Computed values

Q: What does PET-OMAD-S (machine-learned potential) give for Ag11CuSn4 (Fmm2)?
A: The V/N is 17.8 Å3/atom.

Task: estimate the PBE result for tetragonal Si5C4Ge (I-4) ((001) plane strained biaxially by +0.5%).
Answer: V/N 12.3 Å3/atom

Q: What does PBE give for monoclinic Ga6Al2NP7 (Pm)?
A: The V/N is 19.5 Å3/atom.

Task: estimate the PW91 result for trigonal NbSi3C4 (P3m1).
Answer: V/N 11.4 Å3/atom

Task: estimate the PBE+D3(BJ) result for tetragonal HgBi2TiO6 (P4mm).
Answer: V/N 15.3 Å3/atom

Experiment gives AlN (P63mc) at ambient pressure a volume of 10.43 Å³/atom (diffraction).
Q: What does r²SCAN+D4 give for 2H-aluminum nitride (at a pressure of 3 GPa)?
A: The V/N is 10.2 Å3/atom.

Task: estimate the PBE result for hexagonal CdAs (P63/mmc).
Answer: V/N 23.3 Å3/atom

Q: What does PBEsol give for WMoN2 (Imm2)?
A: The V/N is 9.9 Å3/atom.